Crystal & Symmetry & Method & Remark & Result & expt. \\
\hline
hexagonal WC & - & rev-vdW-DF2 & - & polycrystalline shear modulus G 285 GPa; isotropic modulus of elasticity E 690 GPa; isotropic Poisson's ratio 0.208; c$_{11}$ 711 GPa; c$_{12}$ 238 GPa; c$_{13}$ 178 GPa & shear modulus 270 GPa (298 K), Young's modulus 700 GPa (single crystal, whisker, along its axis), Poisson's ratio 0.22 (hexagonal), C11 720 GPa (single crystal), C12 254 GPa (single crystal, ultrasonic pulse-echo), C13 267 GPa (single crystal) \\
γ-CuCl & - & rVV10 & - & polycrystalline shear modulus G 7.10 GPa; isotropic modulus of elasticity E 20.4 GPa; isotropic Poisson's ratio 0.436; c$_{11}$ 58.6 GPa; c$_{12}$ 49.8 GPa; c$_{13}$ 49.8 GPa & shear modulus 8.78 GPa (zincblende, Hill average from single-crystal stiffnesses, ultrasonic pulse), Young's modulus 24.8 GPa, Poisson's ratio 0.396 (zincblende, Hill average from single-crystal stiffnesses, ultrasonic pulse), C11 45.4 GPa (sphalerite), C12 36.3 GPa (sphalerite) \\
monoclinic Ni$_3$Sn$_4$ & C2/m, no. 12 & rVV10 & - & polycrystalline shear modulus G 43.6 GPa; isotropic modulus of elasticity E 113 GPa; isotropic Poisson's ratio 0.297; c$_{11}$ 162 GPa; c$_{12}$ 61.3 GPa; c$_{13}$ 57.0 GPa & shear modulus 50 GPa (293 K, from Young's modulus and Poisson's ratio measured in compression), Young's modulus 133.3 GPa (293 K, static compression test), Poisson's ratio 0.33 (static compression test) \\
cubic Sc2O3 & Ia-3 & r2SCAN+rVV10 & - & polycrystalline shear modulus G 87.1 GPa; isotropic modulus of elasticity E 226 GPa; isotropic Poisson's ratio 0.297; c$_{11}$ 290 GPa; c$_{12}$ 133 GPa; c$_{13}$ 133 GPa & shear modulus 90 GPa (cubic, 293 K), Young's modulus 227.6 GPa (sonic resonance), Poisson's ratio 0.288 (polycrystal, 99.8% dense, ultrasonic pulse-echo) \\
tetragonal NbIr & P4/mmm, no. 123 & BLYP & - & polycrystalline shear modulus G 89.4 GPa; isotropic modulus of elasticity E 238 GPa; isotropic Poisson's ratio 0.328; c$_{11}$ 375 GPa; c$_{12}$ 134 GPa; c$_{13}$ 168 GPa & Young's modulus 268 GPa (L1_0) \\
L12 Cu3Au & Pm-3m & BLYP & - & polycrystalline shear modulus G 29.3 GPa; isotropic modulus of elasticity E 80.9 GPa; isotropic Poisson's ratio 0.380; c$_{11}$ 138 GPa; c$_{12}$ 100 GPa; c$_{13}$ 100 GPa & C11 190.7 GPa (single crystal), C12 138.3 GPa (single crystal); Cu3Au (fcc, Fm-3m): Young's modulus 114.74 GPa (polycrystal) \\
hexagonal close-packed Tl & - & rev-vdW-DF2 & - & polycrystalline shear modulus G 6.62 GPa; isotropic modulus of elasticity E 18.6 GPa; isotropic Poisson's ratio 0.401; c$_{11}$ 37.2 GPa; c$_{12}$ 29.2 GPa; c$_{13}$ 24.4 GPa & shear modulus 2.8 GPa (hexagonal), Young's modulus 8.27 GPa, Poisson's ratio 0.454 (hcp), C11 41.9 GPa (α-Tl, hcp), C12 36.6 GPa (hexagonal, single crystal, 298 K), C13 29 GPa (single crystal, 300 K, ultrasonic pulse-echo) \\
cubic CeB$_6$ & Pm$\bar{3}$m, no. 221 & revPBE+D3 & - & polycrystalline shear modulus G 124 GPa; isotropic modulus of elasticity E 301 GPa; isotropic Poisson's ratio 0.213; c$_{11}$ 504 GPa; c$_{12}$ 10.4 GPa; c$_{13}$ 10.4 GPa & C11 473 GPa (experiment of Lüthi et al. 1984), C12 16 GPa (experiment of Lüthi et al. 1984) \\
cubic TmZn & Pm$\bar{3}$m, no. 221 & SCAN & - & polycrystalline shear modulus G 39.8 GPa; isotropic modulus of elasticity E 101 GPa; isotropic Poisson's ratio 0.269; c$_{11}$ 107 GPa; c$_{12}$ 55.6 GPa; c$_{13}$ 55.6 GPa & shear modulus 38.1 GPa (single crystal, 300 K, Hill average of measured single-crystal elastic constants), Young's modulus 97 GPa (single crystal, 300 K, Hill average of measured single-crystal elastic constants), Poisson's ratio 0.27 (single crystal, 300 K, Hill average of measured single-crystal elastic constants), C11 103.03 GPa (300 K), C12 55.23 GPa (300 K) \\
Gd$_3$Ga$_5$O$_{12}$ garnet & - & HSEsol & - & polycrystalline shear modulus G 91.1 GPa; isotropic modulus of elasticity E 234 GPa; isotropic Poisson's ratio 0.287; c$_{11}$ 301 GPa; c$_{12}$ 124 GPa; c$_{13}$ 124 GPa & shear modulus 88.41 GPa (garnet, single crystal, 293 K, Hill average of single-crystal constants, adiabatic, ultrasonic pulse), Young's modulus 222 GPa (garnet), Poisson's ratio 0.28 (garnet, single crystal), C11 287 GPa (garnet), C12 114.9 GPa (ultrasonic velocities) \\
fluorite-type PbF$_2$ & - & DFT-LDA & - & polycrystalline shear modulus G 25.4 GPa; isotropic modulus of elasticity E 69.5 GPa; isotropic Poisson's ratio 0.368; c$_{11}$ 124 GPa; c$_{12}$ 70.0 GPa; c$_{13}$ 70.0 GPa & shear modulus 22.43 GPa (fluorite, single crystal, 298 K, Hill average of single-crystal constants, resonance), Young's modulus 60.6 GPa (β), Poisson's ratio 0.334 (fluorite, single crystal, 298 K, Hill average of single-crystal constants, resonance), C11 88.8 GPa (fluorite, single crystal), C12 47.2 GPa (cubic, single crystal, 300 K) \\
hcp Dy & - & vdW-DF-cx & - & polycrystalline shear modulus G 26.1 GPa; isotropic modulus of elasticity E 65.0 GPa; isotropic Poisson's ratio 0.247; c$_{11}$ 74.6 GPa; c$_{12}$ 22.0 GPa; c$_{13}$ 26.1 GPa & shear modulus 24.7 GPa (α, hcp, 300 K), Young's modulus 61.4 GPa (α (hcp), 300 K), Poisson's ratio 0.247 (hcp, 300 K), C11 74.66 GPa (α, hcp, single crystal, 298 K, adiabatic), C12 26.16 GPa (α, hcp, single crystal, 298 K, adiabatic), C13 22.33 GPa (hexagonal, single crystal, 298 K) \\
modified-fluorite RuO$_2$ & - & rVV10 & - & polycrystalline shear modulus G 144 GPa; isotropic modulus of elasticity E 367 GPa; isotropic Poisson's ratio 0.275; c$_{11}$ 446 GPa; c$_{12}$ 185 GPa; c$_{13}$ 185 GPa & - \\
B1 AgBr & - & PBE+D3 & - & polycrystalline shear modulus G 10.2 GPa; isotropic modulus of elasticity E 28.6 GPa; isotropic Poisson's ratio 0.399; c$_{11}$ 73.2 GPa; c$_{12}$ 34.1 GPa; c$_{13}$ 34.1 GPa & shear modulus 8.78 GPa (rock salt, single crystal, 300 K, Hill average of measured single-crystal constants, ultrasonic pulse), Young's modulus 24.7 GPa, Poisson's ratio 0.401 (isotropic-solid value), C11 56 GPa (NaCl structure), C12 33 GPa (single crystal, 293 K, ultrasonic) \\
Zr$_2$InC MAX phase & - & r2SCAN+D3 & - & polycrystalline shear modulus G 91.8 GPa; isotropic modulus of elasticity E 223 GPa; isotropic Poisson's ratio 0.216; c$_{11}$ 271 GPa; c$_{12}$ 68.0 GPa; c$_{13}$ 65.5 GPa & - \\
Ru & - & r2SCAN+D3 & - & polycrystalline shear modulus G 216 GPa; isotropic modulus of elasticity E 538 GPa; isotropic Poisson's ratio 0.244; c$_{11}$ 632 GPa; c$_{12}$ 206 GPa; c$_{13}$ 192 GPa & shear modulus 173 GPa (hcp, 298 K, annealed), Young's modulus 413.7 GPa (polycrystal, 293 K), Poisson's ratio 0.25 (hcp), C11 562.6 GPa (hcp), C12 187.3 GPa (hcp, single crystal, 173 K), C13 168.2 GPa (hcp, single crystal, 298 K, adiabatic) \\
hexagonal MgB$_2$ & - & BLYP & - & polycrystalline shear modulus G 109 GPa; isotropic modulus of elasticity E 260 GPa; isotropic Poisson's ratio 0.194; c$_{11}$ 410 GPa; c$_{12}$ 55.3 GPa; c$_{13}$ 28.1 GPa & shear modulus 115.6 GPa (polycrystal, 295 K, resonant ultrasound spectroscopy), Young's modulus 273.5 GPa (ceramic, resonant ultrasound spectroscopy), Poisson's ratio 0.183 (ceramic, resonant ultrasound spectroscopy) \\
C15 ZrMo$_2$ & Fd$\bar{3}$m, no. 227 & OFR2 & - & polycrystalline shear modulus G 63.7 GPa; isotropic modulus of elasticity E 173 GPa; isotropic Poisson's ratio 0.357; c$_{11}$ 275 GPa; c$_{12}$ 164 GPa; c$_{13}$ 164 GPa & shear modulus 66.1 GPa (C15 Laves, polycrystal, corrected for porosity, sample contains 5% Mo, pulse-echo ultrasound) \\
cubic Ca$_3$Al$_2$Si$_3$O$_{12}$ & Ia$\bar{3}$d, no. 230 & BLYP & - & polycrystalline shear modulus G 94.7 GPa; isotropic modulus of elasticity E 234 GPa; isotropic Poisson's ratio 0.235; c$_{11}$ 277 GPa; c$_{12}$ 82.0 GPa; c$_{13}$ 82.0 GPa & shear modulus 107.4 GPa (cubic garnet, ceramic, ultrasonic interferometry), Poisson's ratio 0.234 (295 K, Voigt-Reuss-Hill average of measured elastic constants), C11 318.9 GPa (grossular garnet, single crystal, 300 K), C12 91.2 GPa (grossular, garnet, single crystal, 298 K, 99 mol% grossular) \\
eta-TiNi$_3$ & P6$_3$/mmc, no. 194 & HSEsol & - & polycrystalline shear modulus G 116 GPa; isotropic modulus of elasticity E 299 GPa; isotropic Poisson's ratio 0.286; c$_{11}$ 402 GPa; c$_{12}$ 155 GPa; c$_{13}$ 138 GPa & - \\
AlB2-type ScB2 & P6/mmm & PBE0 & - & polycrystalline shear modulus G 212 GPa; isotropic modulus of elasticity E 471 GPa; isotropic Poisson's ratio 0.112; c$_{11}$ 531 GPa; c$_{12}$ 54.0 GPa; c$_{13}$ 62.0 GPa & Young's modulus 480 GPa (experiment quoted from Levchenko et al.) \\
tetragonal Cu$_3$SbSe$_4$ & I$\bar{4}$2m, no. 121 & RPBE & - & polycrystalline shear modulus G 19.6 GPa; isotropic modulus of elasticity E 52.0 GPa; isotropic Poisson's ratio 0.328; c$_{11}$ 68.2 GPa; c$_{12}$ 41.9 GPa; c$_{13}$ 41.7 GPa & shear modulus 19 GPa (298 K), Young's modulus 53 GPa (298 K), Poisson's ratio 0.3 (polycrystal, 96.6% dense, 295 K, from measured sound velocities) \\
orthorhombic YAlO$_3$ & Pnma, no. 62 & BLYP & - & polycrystalline shear modulus G 106 GPa; isotropic modulus of elasticity E 267 GPa; isotropic Poisson's ratio 0.255; c$_{11}$ 284 GPa; c$_{12}$ 127 GPa; c$_{13}$ 106 GPa & - \\
MnSiO$_3$ clinopyroxene & - & BEEF-vdW & - & polycrystalline shear modulus G 39.7 GPa; isotropic modulus of elasticity E 101 GPa; isotropic Poisson's ratio 0.269; c$_{11}$ 160 GPa; c$_{12}$ 64.0 GPa; c$_{13}$ 64.2 GPa & - \\
rhombohedral Tl$_3$AsSe$_3$ & R3m, no. 160 & BLYP & it relaxed far from the starting structure & polycrystalline shear modulus G 0.947 GPa; isotropic modulus of elasticity E 2.52 GPa; isotropic Poisson's ratio 0.330; c$_{11}$ 6.2 GPa; c$_{12}$ 2.6 GPa; c$_{13}$ 1.6 GPa & C11 33.9 GPa (acoustic velocity) \\
B2 TiFe & - & revPBE+D3 & - & polycrystalline shear modulus G 114 GPa; isotropic modulus of elasticity E 291 GPa; isotropic Poisson's ratio 0.273; c$_{11}$ 427 GPa; c$_{12}$ 106 GPa; c$_{13}$ 106 GPa & C11 310 GPa (B2 (CsCl type), ultrasonic resonance and velocity), C12 86 GPa (B2 (CsCl type), ultrasonic resonance and velocity) \\
Cu & Fm-3m & MS2 & - & polycrystalline shear modulus G 61.4 GPa; isotropic modulus of elasticity E 164 GPa; isotropic Poisson's ratio 0.337; c$_{11}$ 210 GPa; c$_{12}$ 147 GPa; c$_{13}$ 147 GPa & shear modulus 48 GPa (bulk), Young's modulus 117 GPa (fcc), Poisson's ratio 0.343 (A1 (fcc)), C11 166.1 GPa (single crystal), C12 121 GPa (single crystal, 300 K) \\
FeGe(OH)6 & P1 & r2SCAN0 & - & polycrystalline shear modulus G 54.3 GPa; isotropic modulus of elasticity E 135 GPa; isotropic Poisson's ratio 0.239 & - \\
kagome-staircase Ni$_3$V$_2$O$_8$ & - & DFT-LDA & - & polycrystalline shear modulus G 69.6 GPa; isotropic modulus of elasticity E 183 GPa; isotropic Poisson's ratio 0.316; c$_{11}$ 261 GPa; c$_{12}$ 123 GPa; c$_{13}$ 116 GPa & - \\
rutile ZnF$_2$ & - & vdW-DF-cx & - & polycrystalline shear modulus G 34.8 GPa; isotropic modulus of elasticity E 94.2 GPa; isotropic Poisson's ratio 0.353; c$_{11}$ 121 GPa; c$_{12}$ 93.6 GPa; c$_{13}$ 89.4 GPa & shear modulus 39.37 GPa (rutile, 296 K, Hill average from single-crystal elastic constants, ultrasonic pulse), Poisson's ratio 0.341 (rutile, 298 K, Hill average of single-crystal constants, ultrasonic pulse), C11 125.5 GPa, C12 91.8 GPa, C13 83 GPa \\
fluorite ThO$_2$ & - & vdW-DF3-opt2 & - & polycrystalline shear modulus G 92.3 GPa; isotropic modulus of elasticity E 239 GPa; isotropic Poisson's ratio 0.297; c$_{11}$ 360 GPa; c$_{12}$ 115 GPa; c$_{13}$ 115 GPa & shear modulus 97.2 GPa (single crystal, 298 K), Young's modulus 239 GPa (ceramic, 298 K, extrapolated to zero porosity), Poisson's ratio 0.28 (cubic), C11 377 GPa (fluorite, single crystal, 300 K, inelastic neutron scattering), C12 106 GPa (fluorite, single crystal) \\
CdSiP2 & I-42d & BLYP & - & polycrystalline shear modulus G 39.1 GPa; isotropic modulus of elasticity E 97.3 GPa; isotropic Poisson's ratio 0.245; c$_{11}$ 104 GPa; c$_{12}$ 41.7 GPa; c$_{13}$ 47.5 GPa & - \\